Computed values

La-Cu-In compound LaCu2In2 in I4/mmm
functional: r2SCAN
volume per atom: 21.4 Å³/atom

scandium zirconium titanium phosphide ScZrTi2P2 in I4mm
functional: r2SCAN
volume per atom: 16.6 Å³/atom

La-Ni-Ru-Ga compound LaNi2RuGa4 in R-3m
functional: r2SCAN
volume per atom: 16.6 Å³/atom

Ag5Cu3HP4O16 in C2/c
functional: r2SCAN
volume per atom: 11.9 Å³/atom
experimental value: volume 11.91 Å³/atom (293 K, diffraction)

titanium zinc antimonide TiZnSb in P4/nmm
functional: r2SCAN
volume per atom: 19.1 Å³/atom

Sr2CaUAs4 in P2/m
functional: r²SCAN+rVV10
volume per atom: 27.6 Å³/atom

neodymium copper sulfide NdCuS2 in P2_1/c
functional: r2SCAN
volume per atom: 19.9 Å³/atom
experimental value: volume 19.83 Å³/atom (diffraction)

U-Ru-Sn compound URuSn in P-62m
functional: r2SCAN
volume per atom: 20.9 Å³/atom

Ti-Ni-Zn compound TiNi3Zn2 in P-3m1
functional: r2SCAN
volume per atom: 12.1 Å³/atom

lanthanum yttrium aluminum oxide LaY3Al4O12 in R32
functional: r2SCAN
volume per atom: 10.3 Å³/atom

calcium yttrium selenide CaY2Se4 in Cmcm
functional: r²SCAN+rVV10
volume per atom: 26.6 Å³/atom

Ti-V-Bi compound Ti6VBi in Amm2
functional: r2SCAN
volume per atom: 18.0 Å³/atom

Cs6InAs3 in P21/m
functional: r²SCAN+rVV10
volume per atom: 39.0 Å³/atom
experimental value: volume 39.83 Å³/atom (diffraction)

CsSnI2Br perovskite in P4/mmm
functional: r²SCAN+rVV10
volume per atom: 43.9 Å³/atom

Fe-Co compound Fe3Co in Pmma
functional: r2SCAN
volume per atom: 11.5 Å³/atom

sodium barium neptunium oxide Na3Ba2NpO6 in C2/m
functional: r2SCAN
volume per atom: 17.1 Å³/atom

CaBeSiO4 in Cm
functional: r2SCAN
volume per atom: 11.7 Å³/atom

scandium titanium aluminum carbide Sc2TiAlC in P4/mmm
functional: r2SCAN
volume per atom: 16.9 Å³/atom

Ca-Ni-Cu compound Ca6Ni2Cu in Immm
functional: r2SCAN
volume per atom: 27.6 Å³/atom

kappa-phase Hf9W4Ni
functional: r2SCAN
volume per atom: 19.7 Å³/atom

titanium iridium nitride Ti2IrN in R-3m
functional: r2SCAN
volume per atom: 12.3 Å³/atom

BaSrCaWO6 in P222
functional: r2SCAN
volume per atom: 14.4 Å³/atom

Ru2Ga in I4/mmm
functional: r2SCAN
volume per atom: 13.8 Å³/atom

BaPb2MnBr8 in P2/m
functional: r²SCAN+U+rVV10
volume per atom: 34.9 Å³/atom

rubidium yttrium scandium telluride Rb3Y2ScTe6 in C2/m
functional: r²SCAN+rVV10
volume per atom: 35.8 Å³/atom

tantalum phosphide Ta5P3 in Pnma
functional: r2SCAN
volume per atom: 15.5 Å³/atom
experimental value: volume 15.42 Å³/atom (diffraction)

RbAgHgCl5 in C2/c
functional: r²SCAN+rVV10
volume per atom: 28.3 Å³/atom

Ba-Au-In-Ga compound Ba2Au4In2Ga in I4/mmm
functional: r2SCAN
volume per atom: 26.1 Å³/atom

Ta-Mo-Rh-Pt compound TaMoRhPt in Pmmm
functional: r2SCAN
volume per atom: 15.3 Å³/atom

magnesium chromium fluoride MgCrF6 in R-3
functional: r²SCAN+U
volume per atom: 12.0 Å³/atom
experimental value: volume 12.29 Å³/atom (diffraction)

sodium aluminum chromium oxide Na4AlCr3O8 in R-3m
functional: r²SCAN+U
volume per atom: 10.0 Å³/atom

plutonium mercury indium antimonide PuHgInSb in Pmmm
functional: r²SCAN+rVV10
volume per atom: 24.8 Å³/atom